Nb3TiN4 (space group P-6m2) / PET-OMat-S (machine-learned potential) / Hill-averaged shear modulus GH: 196.7 GPa / polycrystalline Young's modulus (Hill): 483.6 GPa / C11: 549.3 GPa / C12: 167.4 GPa / C13: 136.3 GPa / C33: 710.4 GPa
gallium phosphide (GaP) (space group P6_3/mmc) / GFN1-xTB (tight binding) / Hill-averaged shear modulus GH: 22.28 GPa / polycrystalline Young's modulus (Hill): 60.98 GPa / energy difference ΔE with respect to the zincblende phase: 405.8 meV per atom / VRH Poisson's ratio: 0.369 / longitudinal wave velocity of the polycrystalline aggregate: 4.918 km/s / transverse wave speed cT in a polycrystalline solid: 2.243 km/s [lab value: GaP (F-43m): shear modulus = 55.3 GPa (isotropic average of measured elastic constants), Young's modulus = 140 GPa, Poisson's ratio = 0.244 (isotropic average of measured elastic constants), longitudinal speed of sound = 6.32 km/s (298 K), transverse speed of sound = 3.75 km/s]
magnesium chloride (MgCl2) (space group I-42d) / MACE-MPA-0 (machine-learned potential) / Hill-averaged shear modulus GH: 3.57 GPa / polycrystalline Young's modulus (Hill): 8.88 GPa / C11: 9.35 GPa / C12: 1.83 GPa / C13: 5.03 GPa / C33: 11.86 GPa
WO3 (space group P4/nmm) / DFT-LDA / Hill-averaged shear modulus GH: 104.9 GPa / polycrystalline Young's modulus (Hill): 269.6 GPa / energy relative to the P6/mmm phase: -20.99 meV per atom / VRH Poisson's ratio: 0.285 / longitudinal wave velocity of the polycrystalline aggregate: 7.044 km/s / transverse wave speed cT in a polycrystalline solid: 3.864 km/s
Pd2Ni2PtSi3 (space group Pm) / PET-OMat-S (machine-learned potential) / Hill-averaged shear modulus GH: 33.98 GPa / polycrystalline Young's modulus (Hill): 94.62 GPa
CaSnTi2O6 (space group P4/mmm) / DFT (PBE) / Hill-averaged shear modulus GH: 93.49 GPa / polycrystalline Young's modulus (Hill): 237.9 GPa / C11: 308.1 GPa / C12: 108.1 GPa / C13: 107.8 GPa
TiTaNb2N4 (space group R-3m) / MACE-MPA-0 (machine-learned potential) / Hill-averaged shear modulus GH: 111.7 GPa / polycrystalline Young's modulus (Hill): 299.7 GPa / C11: 464.1 GPa / C12: 209.1 GPa / C13: 265.1 GPa / C33: 423.5 GPa
Ca2In2O5 (space group I4/mmm) / DFT (PBEsol) (remark: doubtful: the k-mesh, or the interpolation on it, may be too coarse) / Hill-averaged shear modulus GH: 22.04 GPa / polycrystalline Young's modulus (Hill): 60.29 GPa / VRH Poisson's ratio: 0.368
cubic perovskite cesium magnesium fluoride / r2SCAN meta-GGA / Hill-averaged shear modulus GH: 43.72 GPa / polycrystalline Young's modulus (Hill): 109.7 GPa / C11: 114.2 GPa / C12: 54.50 GPa / C44: 56.47 GPa
In2GeSiO7 (space group Cm) / SevenNet-l3i5 (machine-learned potential) / Hill-averaged shear modulus GH: 50.50 GPa / polycrystalline Young's modulus (Hill): 134.4 GPa / VRH Poisson's ratio: 0.331 / longitudinal wave velocity of the polycrystalline aggregate: 6.214 km/s / transverse wave speed cT in a polycrystalline solid: 3.124 km/s / elastic Debye temperature θD: 444.7 K
rock-salt MgSe (space group Fm-3m) / DFT (PBE) / Hill-averaged shear modulus GH: 41.74 GPa / polycrystalline Young's modulus (Hill): 102.0 GPa / energy relative to wurtzite: 19.69 meV per atom / VRH Poisson's ratio: 0.222 / longitudinal wave velocity of the polycrystalline aggregate: 5.330 km/s
nickel digermanide (NiGe2) (space group P-3m1) / MACE-MPA-0 (machine-learned potential) / Hill-averaged shear modulus GH: 7.21 GPa / polycrystalline Young's modulus (Hill): 21.02 GPa / C11: 92.86 GPa / C12: 78.13 GPa / C13: 75.80 GPa / C33: 129.7 GPa